Simulation summary

- MnSb2S4 (#12): a learned potential, on a structure that the potential relaxed and DFT didn't volume by a learned potential, on a structure that it relaxed and DFT didn't 23.96 Å³ per atom, formation energy by a learned potential, on a structure that it relaxed and DFT didn't -0.469 eV per atom, energy above rivals by a learned potential, on a structure that it relaxed and DFT didn't 83 meV per atom [experiment: MnSb2S4 (Pnma): volume 22.45 Å³/atom (diffraction)]